Calculated properties

We ran r²SCAN+rVV10 on hexagonal Ba₂Cu₂SbP (P6̄m2, no. 187) and found that its atomic volume is 26 Å^3/atom.

When triclinic C₁₂H₃₄Cl₂N₂O₂ (P1̄, no. 2) is calculated with r²SCAN+rVV10, the atomic volume is 8 Å^3/atom.

We ran r2SCAN on Mg2In3Ga4 (C2/c) and found that its atomic volume is 21 Å^3/atom.

We ran r2SCAN on rhombohedral ZrNi₄Ga₂Al (R3̄m, no. 166) and found that its atomic volume is 13 Å^3/atom.

When Na3Lu(CO3)3 (Ama2) is calculated with r2SCAN, the atomic volume is 12 Å^3/atom.

We ran r²SCAN+U on rhombohedral Co₂FeSnO₆ (R3, no. 146) and found that its atomic volume is 10 Å^3/atom.

We ran r2SCAN on monoclinic AgPuRuO₆ (C2/c, no. 15) and found that its atomic volume is 13 Å^3/atom.

When monoclinic LiAgP₂ (Cc, no. 9) is calculated with r2SCAN, the atomic volume is 18 Å^3/atom.

When rhombohedral BaNiCuGe (R3m, no. 160) is calculated with r2SCAN, the atomic volume is 21 Å^3/atom.

When hexagonal TaNi₆Al (P6₃/mmc, no. 194) is calculated with r2SCAN, the atomic volume is 11 Å^3/atom.

When SrSc4O6 (Cmcm) is calculated with r2SCAN, the atomic volume is 12 Å^3/atom.

We ran r2SCAN on tetragonal SrCa₂MgPd (P4/mmm, no. 123) and found that its atomic volume is 34 Å^3/atom.

We ran r²SCAN+U on Ba2LaFe3O8 (P4/mmm) and found that its atomic volume is 14 Å^3/atom.

We ran r²SCAN+U on monoclinic Li₄MnSbO₆ (C2, no. 5) and found that its atomic volume is 9 Å^3/atom.

When rhombohedral Tl₄CePu₃S₈ (R3̄m, no. 166) is calculated with r²SCAN+rVV10, the atomic volume is 27 Å^3/atom.

We ran r2SCAN on orthorhombic MgRhPt (Imma, no. 74) and found that its atomic volume is 16 Å^3/atom.

We ran r2SCAN on orthorhombic Ta₂AuZn (Cmm2, no. 35) and found that its atomic volume is 17 Å^3/atom.

We ran r2SCAN on orthorhombic Ni₅Zn₃ (Cmmm, no. 65) and found that its atomic volume is 11 Å^3/atom.

We ran r2SCAN on hexagonal La₃AgAl₃Sn₂ (P6̄2m, no. 189) and found that its atomic volume is 26 Å^3/atom.

When rhombohedral Ag₃Bi₃InS₈ (R3̄m, no. 166) is calculated with r2SCAN, the atomic volume is 23 Å^3/atom.

When orthorhombic Ag₅GaAl₂ (Immm, no. 71) is calculated with r2SCAN, the atomic volume is 17 Å^3/atom.

When monoclinic La₂Cu₂Si (C2/m, no. 12) is calculated with r2SCAN, the atomic volume is 23 Å^3/atom.

We ran r2SCAN on CuPdOSe (P4/nmm) and found that its atomic volume is 15 Å^3/atom.

When SrHf(PO4)2 (C2/c) is calculated with r2SCAN, the atomic volume is 14 Å^3/atom.

We ran r2SCAN on tetragonal NdCuGa₃ (I4mm, no. 107) and found that its atomic volume is 18 Å^3/atom. In the lab, NdCuGa3 (I4mm) shows a volume of 18.39 Å³/atom (293 K, diffraction).

We ran r²SCAN+U on La2MgVO6 (P21/c) and found that its atomic volume is 12 Å^3/atom.

When orthorhombic ZrBeHg (Cmcm, no. 63) is calculated with r2SCAN, the atomic volume is 17 Å^3/atom.

We ran r2SCAN on CaY2ZrO6 (R3) and found that its atomic volume is 14 Å^3/atom.

When orthorhombic AgTaS₃ (Pnma, no. 62) is calculated with r2SCAN, the atomic volume is 23 Å^3/atom. In experiments on AgTaS3 (Cmc21), the volume is 18.39 Å³/atom (diffraction).

When hexagonal Co₆AgP₄ (P6̄m2, no. 187) is calculated with r2SCAN, the atomic volume is 11 Å^3/atom.

We ran r2SCAN on monoclinic Pd₄AuBi (C2/m, no. 12) and found that its atomic volume is 17 Å^3/atom.

When monoclinic TaVS₄ (P2/m, no. 10) is calculated with r²SCAN+rVV10, the atomic volume is 20 Å^3/atom.